Simulation summary

crystal & symmetry & case & theory & remark & calculated energy gap [eV] & lab value \\
\hline
Rh2UO6 & P42/mnm & - & GW (G0W0@r²SCAN) & - & 1.41 & - \\
ZnO & R3m & - & GW (G0W0@r²SCAN) & - & 3.07 & ZnO (hexagonal): band gap = 3.2 eV (300 K, direct) \\
Ba3NS & C2/c & - & HSE06 & - & 0.22 & - \\
half-Heusler NbFeSb & - & - & revTPSS & - & 0.59 & band gap = 0.41 eV (room-temperature FTIR reflectance) \\
CoGeRuO6 & P-31c & - & HSE06 & - & 1.44 & - \\
Zr0.625Ru0.375O2 & Pbcn & random alloy & HSE06 & - & 1.57 & - \\
Ag2SnSe2S & Cmc2_1 & - & GW (G0W0@HSE06) & - & 1.23 & - \\
AlVTe2O8 & P2_1/c & after r2SCAN+rVV10 structural relaxation & G0W0@r²SCAN & - & 4.47 & band gap = 2.9 eV (UV-vis diffuse reflectance) \\
RbTeF6 & R-3m & - & HSE06 & - & 1.58 & - \\
LiCu3TiS4 & P-43m & on the r2SCAN structure & G0W0@PBE & - & 2.79 & band gap = 2.23 eV (powder, diffuse reflectance) \\
Rb2PdC2 & P-3m1 & - & GW (G0W0@r²SCAN) & - & 2.88 & optical gap = 2.77 eV (at the absorption edge's inflection point, at an unstated temperature, by diffuse reflectance, on a powder) \\
half-Heusler TiCoSb & F-43m & - & revTPSS & - & 1.09 & - \\
RbCu4F8 & C2/m & - & HSE06 & - & 0.18 & - \\
NaNdTiO4 & P4/nmm & - & GW (G0W0@r²SCAN) & 4f levels left out & 4.63 & - \\
CuCdAlS3 & Cm & - & GW (G0W0@r²SCAN) & - & 2.05 & - \\
RbCeCr2O8 & C2/m & - & HSE06 & - & 1.80 & - \\